Calculations on tetragonal AgCo2Hf2 in P4/mbm with PET-OMat-S (machine-learned potential) yield a shear modulus (VRH average) of 50.37 GPa, an isotropic Young's modulus in the Voigt–Reuss–Hill (VRH) scheme of 135.3 GPa, a C11 of 199.7 GPa, a C12 of 118.6 GPa, a C13 of 115.2 GPa and a C33 of 194.2 GPa.

With HSE06+D3, we obtain for cubic Kr (krypton) in Fm-3m (at 1 GPa) an electron effective mass of 0.44 m_0. Measurements on Kr (solid, Fm-3m) at ambient pressure find an electron mass of 0.5 m_e (from Wannier series of methyl iodide impurity, impurity absorption spectra).

With MACE-MPA-0 (machine-learned potential), we obtain for rhombohedral O2SnV in R-3m (remark: without LO-TO splitting) an ω_max(Γ) of 421 cm^-1.

Calculations on β-tetrathiafulvalene (C6H4S4) (at 4.5 GPa) with r2SCAN+D3(BJ) (remark: doubtful: the cell isn't fully relaxed) yield a harmonic mean of the directional hole effective masses of 1.498 m_0.

With SevenNet-l3i5 (machine-learned potential), we obtain for tetragonal AlCu14Mn in P4/mmm a shear modulus (VRH average) of 35.95 GPa, an isotropic Young's modulus in the Voigt–Reuss–Hill (VRH) scheme of 99.84 GPa, a C11 of 219.0 GPa, a C12 of 94.79 GPa, a C13 of 135.4 GPa and a C33 of 173.7 GPa.

With r2SCAN+rVV10, we obtain for monoclinic NiPd2RuSi4 in Pm (uniaxial [010] strain of +1%, laterally clamped) a near-Fermi-level density of states (DOS, window half-width ≈ 0.2 eV) of 0.228 states/eV per atom.

Calculations on Ga2CuAgO4 in P-6m2 with DFT (PBEsol) yield a minimum optical phonon frequency ω_min at the Γ point (imaginary modes negative) of 46.81 cm^-1.

Calculations on scheelite lutetium vanadate (ε_[110] = +3%, uniaxial) with DFT (PBEsol) (remark: doubtful: two programs disagree under PBEsol) yield an optical constant k at λ = 193 nm of 1.065.

With rigid-ion Morse (force field), we obtain for hexagonal BaAl2O4 (barium aluminum oxide) in P6_322 (under biaxial strain of -2.4% in the (0001) plane) a cell volume per atom of 14.2 Å³ per atom. Experiment gives unstrained BaAl2O4 (P6322) a volume of 14.82 Å³/atom (diffraction).

Calculations on half-Heusler NiSbSc with SevenNet-0 (machine-learned potential) yield a shear modulus (VRH average) of 31.24 GPa, an isotropic Young's modulus in the Voigt–Reuss–Hill (VRH) scheme of 84.60 GPa, a C11 of 141.4 GPa, a C12 of 74.05 GPa, a C44 of 29.70 GPa and a Poisson's ratio (Voigt–Reuss–Hill average) of 0.354.

With MS2, we obtain for trigonal HgPbSeTe in P3m1 (remark: doubtful: it includes the strain energy of another functional's geometry) an E_f of -0.14 eV per atom.

Calculations on wurtz-stannite CdCu2S4Si (under biaxial strain of -0.75% in the (010) plane) with DFT (PBEsol) yield an elastic strain energy of 1.004 meV/atom and a direction-averaged in-plane stress σ_ip (positive for tension) of -1.043 GPa.